DFT results

According to r²SCAN, tetragonal NbCo2Ni (P4/mmm) has a mean atomic volume of 12 Å^3/atom.
According to GGA-PBEsol, orthorhombic ordered TiGa0.75Al0.25 (Pmmm) has an average DOS within approximately ±0.2 eV of the Fermi level of 0.764 states/eV per atom.
According to HSE06@PBE, rhombohedral LiBiO3 (R-3) has a calculated direct gap Eg,dir of 2.579 eV. As measured, LiBiO3 (Pccn) has an optical gap of 1.7 eV (diffuse reflectance).
At the PET-OMat-S (machine-learned potential) level, YPd4B (P6/mmm) shows a mean atomic volume of 16 Å^3/atom.
According to GGA-PBEsol, Al2AsSb (Cm) (-0.8% biaxial strain in the (100) plane) has a longest Sb–neighbour distance in the first coordination sphere of 2.679 Å and an ε⊥ (normal to the (100) plane) of 0.450 %.
According to LDA, Pt (+2.4% biaxial strain parallel to (111)) has a total DOS at the Fermi energy of 1.732 states/eV per atom, an average Fermi velocity of 4.390 10⁵ m/s, an E_strain of 17.12 meV atom⁻¹ and a half-trace of the in-plane stress tensor (compression negative) of 7.630 GPa.
According to r²SCAN, SnGeSb4Te8 (P2/m) has an average DOS within approximately ±0.4 eV of the Fermi level of 0.387 states/eV per atom.
At the HSE level, orthorhombic NaLiSb2Se4 (Pmm2) shows a calculated bandgap energy of 0.5 eV.
At the GGA-PBEsol level, NbSe2F (Amm2) shows a longest Se–neighbour distance in the first coordination sphere of 2.607 Å.
At the TPSS level, L12 Ni3Fe shows an average DOS within approximately ±0.2 eV of the Fermi level of 0.725 states/eV per atom, a spin polarisation in the vicinity of the Fermi level of -58.86 % and a maximum local spin moment of 2.894 Bohr magnetons. Measurements on Ni3Fe (Pm-3m) find an ordered moment of 3.1 μB (single crystal, for Fe, 300 K, atomically ordered, neutron scattering).
According to SevenNet-l3i5 (machine-learned potential), tetragonal TlBiTeSe (P4/mmm) has a mean atomic volume of 32 Å^3/atom.
According to r²SCAN, KBiTi2O6 (Fm-3m) has a mean atomic volume of 12 Å^3/atom.
According to MACE-MPA-0 (machine-learned potential), tetragonal Ba3TaSn2O9 (P4/mmm) (remark: without LO-TO splitting) has a top zone-centre optical mode of 580 cm^-1.
At the BLYP level, trigonal SrInAl2As (P3m1) shows an average DOS within approximately ±0.2 eV of the Fermi level of 0.443 states/eV per atom.
At the r²SCAN level, tetragonal MgSnO2 (P4mm) (remark: doubtful: it includes the strain energy of another functional's geometry) shows a ΔEf of -2.0 eV/atom.
According to non-SCC DFTB (tight binding), orthorhombic SiO2 (Pna2_1) (under uniaxial strain of +1.6% in the [001] direction, other dimensions fixed) (remark: without LO-TO splitting) has a top zone-centre optical mode of 1182 cm^-1. In experiments on unstrained SiO2 (P42/mnm), the highest zone-centre phonon is 966.2 cm⁻¹ (Raman).